DFT results

defect chalcopyrite cadmium selenogallate | LDA | electron effective mass 0.13 electron masses; vs experiment: electron mass = 0.14 m_e (single crystal, 13 K, analysis of measured exciton spectra)
InGa2AlSb4 (Pmm2), at 4 GPa | PET-OMat-S (machine-learned potential) (remark: without LO-TO splitting) | highest zone-center phonon 338 cm⁻¹
orthorhombic Cs2AuInBr6 (#31) | PBE | lattice constant a 4.361 Å | lattice constant b 10.90 Å | lattice constant c 16.22 Å | density 4.551 g/cm³ | mean distance to the nearest neighbour 2.849 Å
Sb2Ge3O9, sheet, +0.5% uniaxial strain in its plane, at right angles to a shortest lattice vector | PBEsol | electron affinity 2.36 eV
trigonal Sn2C3Si3 (#156) | r2SCAN (remark: doubtful: it includes the strain energy of another functional's geometry) | formation energy 0.46 eV per atom
GeS, sheet | TPSS | theoretical smallest direct gap 1.542 eV
monoclinic Ru2Ni (#12) | MACE-MPA-0 (machine-learned potential) (remark: without LO-TO splitting) | highest zone-center phonon 210 cm⁻¹
tetrataenite (FeNi), [110] axis strained by -3%, remaining dimensions unchanged | r2SCAN | density of states within about 0.2 eV of the Fermi level 0.558 states/eV per atom | mean Fermi velocity 5.489 10⁵ m/s | spin polarisation near the Fermi level -52.44 % | largest spin moment on one atom 2.894 μB | energy relative to the unstrained cell 7.301 meV/atom | uniaxial stress, positive in tension -7.877 GPa; vs experiment: unstrained Fe0.5Ni0.5 (alloy, Fm-3m): ordered moment = 2.6 μB (for Fe, neutron diffraction and magnetometry)
Rb8SnGeS8 (F-43m), +1.5% uniaxial strain along [001] | RPBE | theoretical smallest direct gap 2.266 eV
In3GaSe3S, two-dimensional crystal, isotropic in-plane strain of +2.4% | r2SCAN | theoretical smallest direct gap 1.951 eV
Hf2GeSn (R3m) | PBE | density of states within about 0.2 eV of the Fermi level 0.609 states/eV per atom | mean Fermi velocity 2.728 10⁵ m/s
trigonal TaWS2Se2 (#156) | r2SCAN+rVV10 | density of states within about 0.2 eV of the Fermi level 0.404 states/eV per atom